DFT results

r²SCAN+rVV10 gives Au3Te6Se4 (space group P-1) a compression modulus of 27 GPa.

r²SCAN+rVV10 predicts that the (10-1) Nb2Te2Se surface (space group No. 11) has a specific surface energy of 0.17 J m-2.

r²SCAN+rVV10 gives a neutral Ge monovacancy (V_Ge) in K2GeTe5 (space group No. 140) a vacancy-induced change in total magnetic moment of 0.00 μB.

r2SCAN gives Sc4Fe4Ge7 (space group No. 139) a net magnetization of 0.00 μB/atom.

r²SCAN+rVV10 predicts that LiIn2S3Br (space group No. 46) has a net magnetization of 0.00 μB/atom.

r2SCAN gives the (101) NaAu4In2 surface (space group No. 139) (remark: perhaps lowered by a distortion) a specific surface energy of 0.51 J m-2.

r²SCAN+rVV10 gives LiGeSbTe3 (space group No. 156) a density of 5.85 g/cc, a decomposition energy ΔE_d (compound minus competing phases) of 34 meV/atom and a cohesive energy E_c of 3.00 eV per atom.

optB86b-vdW gives La4O4Se3 (space group No. 38) an average volume per atom of 20.8 Å3/atom. When La4O4Se3 (Amm2) is measured, the volume is 21.19 Å³/atom (diffraction).